| crystal | space group | system | theory | remark | result | measured |
|---|---|---|---|---|---|---|
| Al$_{3}$N$_{2}$P | P3m1 | - | DFT-PBE | - | calculated energy gap 0.00 eV | - |
| AlScO$_{3}$ | C2/c | at p = 8 GPa | DFT-PBE | - | CBM effective mass 2.24 m₀ | - |
| D03 AlCu$_{3}$ | - | - | EAM (force field) | - | V/N 11.3 Å^3/atom | - |
| Ag | Fm-3m | - | EAM (force field) | - | V/N 17.1 Å^3/atom | volume = 17.05 Å³/atom (293 K, diffraction) |
| RuPt$_{3}$Ti$_{4}$Si$_{8}$ | Pm | - | optB88-vdW | doubtful: it includes the strain energy of another functional's geometry | formation energy per atom -0.43 eV/atom | - |
| Sn2SSe | - | sheet, on the lattice of Ge2SSe | DFT-PBEsol | - | electron affinity (EA) 3.26 eV | - |
| ordered Sn$_{0.5}$Ge$_{0.5}$S | - | two-dimensional (2D) nanosheet | HSE06@PBE | - | calculated minimum vertical band gap 2.037 eV | - |
| InB$_{3}$P$_{4}$ | R3m | - | GFN1-xTB (tight binding) | without LO-TO splitting | top zone-centre optical mode 781 1/cm | - |
| PbSO$_{4}$ | Pmn2$_{1}$ | - | DFT-PBE | - | calculated minimum vertical band gap 4.223 eV | - |
| Al6Se5S | - | sheet | HSE06@PBE | - | calculated energy gap 2.70 eV | - |
| FeNi | R$\bar{3}$m | - | DFT-PBEsol | - | V/N 10.8 Å^3/atom | FeNi (P4/mmm): volume = 11.49 Å³/atom (diffraction) |
| ordered Mg$_{0.25}$Cd$_{0.25}$Zn$_{0.5}$Te | Cm | (001) plane strained biaxially by +2.25% | PET-OMat-S (machine-learned potential) | - | energy relative to the unstrained structure 5.660 meV atom⁻¹; average in-plane stress (tensile positive) 1.216 GPa | - |
| In$_{2}$Ni$_{3}$ | R$\bar{3}$m | - | PET-OMAD-S (machine-learned potential) | - | V/N 14.9 Å^3/atom | - |
| GeIn3SbSe7 | P3m1 | -0.75% biaxial strain in the (0001) plane | rVV10 | - | lattice strain Δd/d$_{0}$ of the (0001) planes 0.848 % | - |
| TiSiO$_{4}$ | Cmmm | - | MACE-MPA-0 (machine-learned potential) | - | V/N 9.3 Å^3/atom | - |
| SiBr4 | P21/c | at 1 GPa | DFT-r2SCAN | doubtful | hole conductivity effective mass (directional harmonic mean) 2.969 m₀ | - |
| δ-ZrH2 | Fm-3m | - | DFT (LDA) | doubtful: the average over energy may be far from the value at the Fermi level itself, and can even change the other way | electronic DOS in a window of about ±0.2 eV centered on the Fermi energy 0.451 states/eV per atom | - |
| Ge3Si3N8 | Cc | +1% biaxial strain in the (010) plane | DFT-PBE | - | V/N 11.9 Å^3/atom | - |
| Mo$_{2}$HfN$_{3}$ | P6$_{3}$/mmc | (11$\bar{2}$0) plane strained biaxially by +3% | DFT-PBEsol | - | V/N 10.8 Å^3/atom | - |
| romarchite (SnO) | - | relaxed from Cmce form 2 | MACE-MPA-0 (machine-learned potential) | doubtful: it includes the strain energy of another functional's geometry | ΔE relative to Cmce (form 1) -109.0 meV atom⁻¹ | - |
| WMoN2Cl2 | P-6m2 | - | vdW-DF-cx | - | V/N 13.6 Å^3/atom | - |
| Ag$_{2}$CdGe | Fm$\bar{3}$m | - | SevenNet-l3i5 (machine-learned potential) | without LO-TO splitting | top zone-centre optical mode 123 1/cm | - |
| Ni$_{5}$Gd | P6/mmm | uniaxially strained by +1.5% along [11$\bar{2}$0] | MACE-MPA-0 (machine-learned potential) | - | energy relative to the unstrained structure 1.644 meV atom⁻¹; stress along the uniaxial loading direction (positive for tension) 2.533 GPa | - |
| TlCuLi$_{2}$As$_{2}$ | R3m | at p = 10 GPa | DFT (LDA) | - | calculated energy gap 0.00 eV | - |